Simulation summary

HfSc2B6 [P6/mmm, #191]; HSE12; elastic constant C33 440.1 GPa; elastic constant C44 235.7 GPa; Poisson's ratio (Hill average) 0.109; longitudinal speed of sound in a polycrystal 9.316 km/s; transverse speed of sound in a polycrystal 6.172 km/s; elastic Debye temperature 936.5 K
Hf2Ta2Al3 [P6/mmm, #191]; SCAN; volume 17.3 Å³/atom
Cs4Au2HCl [P2/m, #10]; PET-OMat-S (machine-learned potential); formation energy -0.73 eV/atom
RbSbTe2 [R-3m, #166]; PBEsol; formation energy -0.50 eV/atom
B4N3As [P3m1, #156], biaxial ε∥ = +2.4%, (0001) plane; r²SCAN; lattice constant a 2.802 Å; lattice constant c 9.247 Å; density 4.231 g/cm³; mean distance to the nearest neighbour 1.618 Å; shortest distance from As to its first shell of neighbours 1.881 Å; longest distance from As to its first shell of neighbours 2.061 Å
BaAuSn [P-6m2, #187]; r²SCAN (remark: doubtful: it relaxed to a cell whose proportions differ from the given one's by over 8%; without LO-TO splitting); highest zone-center phonon frequency 137 cm-1
Cu4SnSb [P4/mmm, #123]; r²SCAN; density of states within about 0.2 eV of the Fermi level 0.331 states/eV per atom
K4H2ClBr [P2/m, #10], biaxial ε∥ = -3%, (001) plane; PBEsol; energy relative to the unstrained cell 4.308 meV/atom; mean in-plane stress, positive in tension -0.864 GPa
RbBrF2 [R-3m, #166]; HSE06; computed band gap 4.63 eV
Al6P2AsSb3 [P3m1, #156]; HISS+SOC; volume 24.9 Å³/atom
Mg2RuIn [P63/mmc, #194]; HSE06; computed band gap 0.00 eV
AgAu5In [Cm, #8]; PET-OMAD-S (machine-learned potential); formation energy -0.09 eV/atom
K2YO6Br [Fm-3m, #225]; vdW-DF-cx (remark: doubtful: the gap is so narrow that the bands may be crossed or inverted); computed smallest direct gap 0.132 eV
SbN2F5 [Immm, #71]; PBEsol+D3 (remark: doubtful: it relaxed to a cell whose proportions differ from the given one's by over 8%; without LO-TO splitting); highest zone-center phonon frequency 2312 cm-1
L10 AuCu [P4/mmm, #123], +1% [100] uniaxial strain; EAM (force field); volume 14.1 Å³/atom; vs experimental value: unstrained AuCu (P4/mmm): volume = 14.39 Å³/atom (diffraction)
NH4At [Imm2, #44]; PET-MAD-S 1.6 (machine-learned potential); volume 17.9 Å³/atom
MgBiAsO4 [Cm]; MACE-MPA-0 (machine-learned potential); highest zone-centre vibration of the computed cell 649.5 cm⁻¹
SbLaO3 [R3m, #160]; vdW-DF-cx; mean electron effective mass 0.88 m_e
Mg3RhCd2 [P4/mmm]; PET-OMAD-S (machine-learned potential); shear modulus (Hill average) 31.90 GPa; Young's modulus (Hill average) 82.33 GPa; elastic constant C11 100.1 GPa; elastic constant C12 53.44 GPa; elastic constant C13 54.69 GPa; elastic constant C33 72.63 GPa
KHg2AlS4 [I222, #23]; r2SCAN+D3(BJ)+SOC; mean electron effective mass 0.29 m_e
HfZrTiS6 [Cm], -1.2% uniaxial strain along [010]; PET-OMAD-S+D3(BJ) (machine-learned potential); lowest optical phonon at the zone centre (negative if imaginary) 62.13 cm⁻¹
Zr2AuAg [P4/mmm, #123]; PBEsol; elastic constant C13 122.7 GPa; elastic constant C33 183.8 GPa; elastic constant C44 75.10 GPa; Drude plasma energy (mean over directions) 6.710 eV; Drude plasma energy (in the basal plane) 7.108 eV; Drude plasma energy (along c) 5.834 eV
AuCu3 [Pmmm, #47]; PET-OMat-S (machine-learned potential); lowest optical phonon at the zone centre (negative if imaginary) 89.52 cm⁻¹
PtSiS3 [C2/m, #12]; rVV10; mean electron effective mass 0.50 m_e
VRu2 [Immm], +1.6% biaxial strain in the (100) plane; r²SCAN; density of states within about 0.2 eV of the Fermi level 1.297 states/eV per atom; mean Fermi velocity 3.345 10⁵ m/s; energy relative to the unstrained cell 9.497 meV/atom; mean in-plane stress, positive in tension 7.248 GPa
Hf3CO2 [Immm, #71]; MACE-MPA-0 (machine-learned potential); lowest optical phonon at the zone centre (negative if imaginary) 42.59 cm⁻¹
gold(I) chloride (AuCl) [I41/amd, #141], biaxial ε∥ = +3%, (001) plane; PBEsol; volume 25.6 Å³/atom
Ca4TaNbN6 [C2, #5]; PBEsol; mean electron effective mass 0.32 m_e
RbAgAlF6 [C2, #5]; LDA (remark: doubtful: the average over energy may be far from the value at the Fermi level itself, and can even change the other way); density of states within about 0.2 eV of the Fermi level 1.024 states/eV per atom
Lu2TiO5 [C2/c, #15]; r²SCAN; lowest optical phonon at the zone centre (negative if imaginary) -121.2 cm⁻¹
MoPd4 [R-3m, #166], (0001)-plane biaxial strain: +1.5%, cell clamped out of plane; PBEsol; lowest optical phonon at the zone centre (negative if imaginary) 56.49 cm⁻¹
TaNiGa [F-43m, #216], (001)-plane biaxial strain: +2%, cell clamped out of plane; PBEsol; computed band gap 0.23 eV